{"formula": "C26H16S2", "sg": "P2/c", "measured": "volume = 10.57 Å³/atom (173 K, diffraction)", "xc": "r²SCAN+D3(BJ)", "volume [Å³ per atom]": 10.2}
{"formula": "As2 Ga1 Ni7", "sg": "I4/mmm", "xc": "DFT-PBEsol", "volume [Å³ per atom]": 12.2}
{"formula": "C2H3AuClN", "sg": "P21/m", "case": "P = 1 GPa", "xc": "r²SCAN+D3(BJ)", "volume [Å³ per atom]": 12.8}
{"formula": "HfCuGa", "sg": "Pnma", "xc": "DFT (r2SCAN)", "volume [Å³ per atom]": 15.9}
{"formula": "B1 Mg2 Pd6", "sg": "Fm-3m", "xc": "DFT (r2SCAN)", "volume [Å³ per atom]": 14.6}
{"formula": "Cu2CdSnSe4", "sg": "Aem2", "measured": "Cu2CdSnSe4 (I-42m): volume = 24.26 Å³/atom (diffraction)", "xc": "PET-OMAD-S (machine-learned potential)", "volume [Å³ per atom]": 24.1}
{"formula": "Al1 Cs1 S2", "sg": "R-3m", "xc": "LAK", "volume [Å³ per atom]": 23.6}
{"formula": "argon", "sg": "Fm-3m", "case": "P = 4 GPa", "xc": "DFT (LDA)", "volume [Å³ per atom]": 23.6}
{"formula": "CaLaIrNi", "sg": "Amm2", "xc": "vdW-DF-cx", "volume [Å³ per atom]": 21.9}
{"formula": "α-PbO2-type magnesium hydride", "measured": "MgH2 (P42/mnm): volume = 10.27 Å³/atom (diffraction)", "xc": "DFT-PBEsol", "volume [Å³ per atom]": 9.8}
{"formula": "C1 S14", "sg": "R-3m", "case": "P = 1 GPa", "measured": "C1 S14 (R-3m) at ambient pressure: volume = 25.30 Å³/atom (diffraction)", "xc": "r²SCAN+D3(BJ)-ATM", "volume [Å³ per atom]": 24.0}
{"formula": "Ga4 Ge1 O4", "sg": "Cmc21", "xc": "SevenNet-l3i5 (machine-learned potential)", "volume [Å³ per atom]": 17.9}